Computed values

chalcopyrite GaCuTe2 was studied in r2SCAN, where its atomic volume equals 27.3 Å^3/atom. GaTm3C (space group Pm-3m, #221) was studied in r2SCAN, where its atomic volume equals 21.4 Å^3/atom. Within r2SCAN+rVV10, PrCdPO (space group R-3m) is found to have an atomic volume of 19.8 Å^3/atom. ThNi2B2 (space group I4/mmm) was studied in r2SCAN, where its atomic volume equals 12.8 Å^3/atom. Sn2Sb2Te4S (space group P-3m1, #164) was studied in HSE06+D3, where its atomic volume equals 28.9 Å^3/atom. Ti9O2N4 (space group P-3c1, #165) was studied in r2SCAN, where its atomic volume equals 11.1 Å^3/atom. Within r2SCAN, Rh3Sn (space group P63/mmc) is found to have an atomic volume of 15.1 Å^3/atom. Within r2SCAN+rVV10, GaKTe2 (space group I-42d, #122) is found to have an atomic volume of 35.2 Å^3/atom. Zn3In2Te6 (space group C2) was studied in r2SCAN+rVV10, where its atomic volume equals 31.6 Å^3/atom. Within r2SCAN+U, CuMgS2O8 (space group P21/c, #14) is found to have an atomic volume of 11.5 Å^3/atom. GaCoMn (space group I4mm, #107) (no spin) was studied in r2SCAN, where its atomic volume equals 11.3 Å^3/atom. Within r2SCAN, CeLiRbO3 (space group Cmcm, #63) is found to have an atomic volume of 16.4 Å^3/atom. Within r2SCAN, MgCaO2 (space group R-3m, #166) is found to have an atomic volume of 11.5 Å^3/atom. double perovskite TaInBa2O6 was studied in r2SCAN, where its atomic volume equals 14.3 Å^3/atom. Within LDA, MgB2O4 (space group C2/c, #15) is found to have an atomic volume of 7.6 Å^3/atom. Within optB86b-vdW, Sn3InY2 (space group Cmmm, #65) is found to have an atomic volume of 25.5 Å^3/atom. In the lab, PbSiO3 (P2/c) shows a volume of 14.79 Å³/atom (diffraction). Within r2SCAN0, alamosite (PbSiO3) is found to have an atomic volume of 14.8 Å^3/atom. Within r2SCAN+rVV10, ZnMg2S3 (space group Cc, #9) is found to have an atomic volume of 21.4 Å^3/atom. Ge5Te6 (space group Pm, #6) was studied in HSE06+D3, where its atomic volume equals 28.9 Å^3/atom. Within r2SCAN+rVV10, GaAuCd2Se4 (space group Cm, #8) is found to have an atomic volume of 25.4 Å^3/atom. As measured, Cu4SrAs2 (R-3m) has a volume of 17.08 Å³/atom (diffraction). Cu4SrAs2 (space group R-3m, #166) was studied in rev-vdW-DF2, where its atomic volume equals 16.9 Å^3/atom. SnSc4S2 (space group R-3m, #166) was studied in r2SCAN, where its atomic volume equals 20.7 Å^3/atom. Within r2SCAN, GaAl2N3 (space group Cm) is found to have an atomic volume of 10.7 Å^3/atom. Within r2SCAN, Ni15Fe4Ge (space group P4/mmm, #123) is found to have an atomic volume of 10.9 Å^3/atom. Ta2YN4 (space group Cmcm, #63) was studied in r2SCAN, where its atomic volume equals 11.7 Å^3/atom. Within r2SCAN, BiCu3Mn4O12 (space group Im-3) is found to have an atomic volume of 9.6 Å^3/atom. V2Mg3O8 (space group Cmce, #64) was studied in HSE06, where its atomic volume equals 11.0 Å^3/atom. Within r2SCAN, Y3C5 (space group P4/mmm, #123) is found to have an atomic volume of 15.0 Å^3/atom. MoY3O6 (space group Ia-3, #206) was studied in HSE06, where its atomic volume equals 14.1 Å^3/atom. Within r2SCAN, Ga2Ag2TeS3 (space group C2, #5) is found to have an atomic volume of 23.6 Å^3/atom. In experiments on Sc2Ca3Ge3O12 (Ia-3d), the volume is 12.24 Å³/atom (diffraction). Within r2SCAN, Sc2Ca3Ge3O12 (space group Ia-3d, #230) is found to have an atomic volume of 12.2 Å^3/atom. Within r2SCAN, Mn6Si2B (space group P-62m, #189) (no spin) is found to have an atomic volume of 10.1 Å^3/atom.